- TaNb3As2P2 (#25), ε_biax = -2.4% in the (001) plane: DFT (r2SCAN) mean atomic volume 16.3 Å^3/atom
- Bi2RuFeO6 (#146): PET-OMat-S (machine-learned potential) second-order elastic constant C44 36.34 GPa
- ordered EuGa0.5Al1.5 (#166), ε_biax = -2.25% in the (0001) plane: DFT (r2SCAN) net magnetic moment μ 2.35 Bohr magnetons per atom
- CuBiTe2 (#62): DFT (PBE) computed minimum direct energy gap 0.602 eV
- HfTi2C3 (#12): DFT (PBE) N(E) within ~0.4 eV of E_F 0.163 states/eV per atom
- vacancy-ordered double perovskite Cs2PbCl6 (#225), under uniaxial strain of +1.5% in the [111] direction: PBE+D3(BJ) conduction-band effective mass 0.64 m_0
- Pb2Cd2SnS5 (#160): HSEsol computed minimum direct energy gap 0.940 eV
- Hg2MgSTe2 (#44), under uniaxial strain of -1% in the [100] direction: DFT (LDA) E(ε) − E(0) 0.413 meV per atom, uniaxial stress (tension positive) -0.438 GPa
- Li2CdSiS4 (#82): DFT (r2SCAN) second-order elastic constant C33 60.82 GPa, second-order elastic constant C44 28.15 GPa
- Ge4S2SeTe (Cm), +3% uniaxial strain along [001]: DFT (PBE) computed minimum direct energy gap 0.385 eV
- V3AgZn8 (P4/mmm): DFT (PBEsol) net magnetic moment μ 0.08 Bohr magnetons per atom
- stannite-type Cu2MnSnS4, (001) biaxial strain, ε_∥ = +1.5%, ε_⊥ = 0: DFT (PBEsol) net magnetic moment μ 0.60 Bohr magnetons per atom [experiment: unstrained Cu2MnSnS4 (I-42m): saturation moment per atom = 0.5875 μB (in a saturating field, 1.4 K, vibrating-sample magnetometry)]